## ThIr2Ge2 (P4/nmm, tetragonal)
r2SCAN results
theoretical density: 13.78 g cm⁻³
energy above the convex hull of competing phases: -79 meV/atom
cohesion energy: 6.48 eV/atom
total DOS at the Fermi energy: 0.55 per eV per atom

## MgPd8 (I4/mmm, tetragonal)
r2SCAN results
magnetization M: 0.00 μB per atom

## NaGaW2O8 (C2/c, monoclinic)
HSE06 results
average volume per atom: 15.0 Å^3/atom

## CaMg2F6 (C2/m, monoclinic)
r2SCAN results
ΔEf: -3.93 eV/atom

## NaCaAsO4 (Pnma, orthorhombic)
r2SCAN results
average volume per atom: 14.2 Å^3/atom
experiment: volume = 14.32 Å³/atom (173 K, diffraction)

## AgAlO2 (P63/mmc), (21-30) surface
r2SCAN results
surface formation energy: 1.30 J/m^2

## TaBr4Cl (P-1, triclinic)
r2SCAN+rVV10 results
mean free path above which phonons carry half of the heat at room temperature (Boltzmann transport, r²SCAN): 7.5 nm
r2SCAN BTE 4ph share of heat-carrying phonon scattering at room temperature: 18.6 %

## YPdIn (P-62m, hexagonal), (30-32) surface plane
r2SCAN results
surface formation energy: 1.19 J/m^2

## Hf3ZrO (Cm, monoclinic)
r2SCAN results
clean-limit coherence length (r2SCAN): 424 nm
defect-free London length λL with the r2SCAN functional: 99 nm
λ × mean-squared phonon energy: 144 meV²
logarithmic average phonon frequency ω_log in r2SCAN: 13.6 meV

## Sc4Sb3Te (P63/mmc, hexagonal)
r2SCAN+rVV10 results
second-largest principal plasma energy ħω_p as a fraction of the largest: 1
solar absorptivity of a planar surface: 58 %
light transmittance τv of a layer of thickness 200 nm under daylight illumination: 0.00 %
negative of the ratio of the real to the imaginary part of the permittivity at 555 nm: 0.00
optical reflectance for 555 nm light: 42 %
difference in reflectivity between polarization directions at a wavelength of 555 nm: 0 points

## Ti2V2C3 (C2/c, monoclinic)
r2SCAN results
ΔEf: -0.80 eV/atom

## CaPtZn2 (Cmcm, orthorhombic)
r2SCAN results
average volume per atom: 18.8 Å^3/atom

## AgZn2GaS4 (Pmn21), temperature: 300
Boltzmann equation in the hybrid HSE06 results
directionally averaged HSE06 κL at room temperature: 5.28 W/m-K
lattice contribution to the thermal conductivity at room temperature, minimized over direction (Boltzmann equation, HSE06 hybrid functional): 5.21 W/m-K
HSE06 Boltzmann-transport lattice thermal conductivity anisotropy (highest/lowest direction) at room temperature: 1.04
average fractional linewidth Γ/ω at room temperature from the HSE06 phonon BTE: 1.88 %
wave-like tunneling fraction of κL at room temperature from the Boltzmann transport equation with HSE06: 2.35 %

## CuBTeSe (Cc)
HSE06 results
theoretical E_gap: 1.97 eV

## Ba3CoO5 (I4/mcm, tetragonal)
r2SCAN results
ΔEf: -2.42 eV/atom

## TaMo7 (P4/mmm)
the Boltzmann equation for a metal (on r2SCAN's electron-phonon coupling, with PBEsol's spin-orbit correction) results
electronic mean free path ℓ at room temperature from r²SCAN, with any spin–orbit coupling correction included: 15.4 nm
resistivity due to phonon scattering at room temperature, calculated with the r2SCAN functional and any correction for spin-orbit interaction: 7.69 uOhm cm
r2SCAN square-wire resistivity ρ (w = 8 nm, T = 300 K, any SOC correction included): 20.8 uOhm cm
Drude relaxation time at room temperature: 16.9 fs
maximum-to-minimum directional resistivity ratio from r2SCAN with any spin-orbit coupling correction: 1.03
r2SCAN electron-phonon resistivity at room temperature in the lowest-resistivity direction, including any SOC correction: 7.62 uOhm cm

## TlFe2Cl6 (P-31m, trigonal)
r2SCAN results
ΔEf: -1.15 eV/atom

## Ta4GaC3 (P63/mmc)
r2SCAN, from the Fermi surface results
direction-averaged plasma frequency: 4.03 eV

## LaOBr (P4/nmm, tetragonal)
rev-vdW-DF2 results
theoretical density: 6.13 g cm⁻³
energy above the convex hull of competing phases: -167 meV/atom
experiment: density = 6.11 g/cm³ (PbFCl type, X-ray density from lattice constants, X-ray diffraction)

## Sr2AlSbO6 (I4/m, tetragonal), donors: 5, acceptors: 5, bias: 0.3
HSE06 with spin-orbit coupling results
theoretical difference between the lowest direct and fundamental band gaps (E_dir − Eg): 0.00 eV
n-region electron density-of-states mass mde: 0.34 m₀

## Mn6Co5Ge (Cmmm)
phonons alone in PBEsol, with the spins held in order, at 300 K results
intrinsic (phonon-limited) resistivity ρ at room temperature: 22.71 uOhm cm
electron MFP for e-ph scattering ℓe-ph(300 K): 11.7 nm

## In2Se3 (Cc), (100) surface
r2SCAN+rVV10 results
remark: may be polar
surface formation energy: 0.59 J/m^2

## BiGe4Te5 (R-3m, rhombohedral)
r2SCAN results
rms Fermi velocity: 7.57 10⁵ m/s

## Na3NdBr6 (R-3, rhombohedral)
HSE06 results
remark: 4f levels left out
theoretical minimum direct energy gap: 5.60 eV

## NbVO5 (Pnma, orthorhombic)
r2SCAN+rVV10 results
shear modulus: 41 GPa
modulus of elasticity in tension: 109 GPa

## NbPt2 (Immm)
r2SCAN results
average volume per atom: 15.8 Å^3/atom
experiment: volume = 15.60 Å³/atom (diffraction)

## KLaO2 (R-3m, rhombohedral)
r2SCANh results
magnetization M: 0.00 μB per atom

## ThSi2-type YSi2 (I41/amd, tetragonal)
r2SCAN+rVV10 results
ΔEf: -0.59 eV/atom

## Zr2Sb (I4/mmm, tetragonal), (116) surface plane
r2SCAN results
vacuum work function: 3.64 eV

## Ba3Bi2NbO9 (C2/m, monoclinic)
r2SCAN+rVV10 results
pressure dependence of the mean index of refraction d⟨n⟩/dP: 4.94 10⁻³ per GPa
maximum stress-optic constant C: 31.61 per TPa
max. AOFM for longitudinal acoustic waves: 12.55 10⁻¹⁵ s³/kg
max. Brillouin FOM (n⁷p²/ρv): 459 10⁻⁹ m² s/kg

## Zn8TeSe7 (F-43m)
r2SCAN results
lattice thermal conductivity along the most conductive direction at room temperature (BTE, r2SCAN): 13.54 W/m-K
isotropic average of the lattice thermal conductivity tensor at room temperature without isotopic disorder (phonon Boltzmann equation, r2SCAN meta-GGA): 14.22 W/m-K
r2SCAN BTE 4ph share of heat-carrying phonon scattering at room temperature: 14.7 %
mean free path above which phonons carry half of the heat at room temperature (Boltzmann transport, r²SCAN): 149.0 nm
BTE-calculated LTC along the a axis at room temperature using r2SCAN: 13.54 W/m-K
lattice thermal conductivity along the b axis at room temperature (BTE, r2SCAN): 13.54 W/m-K

## chalcopyrite MgSiAs2 (I-42d)
r2SCAN results
lattice thermal conductivity along the most conductive direction at room temperature (BTE, r2SCAN): 21.36 W/m-K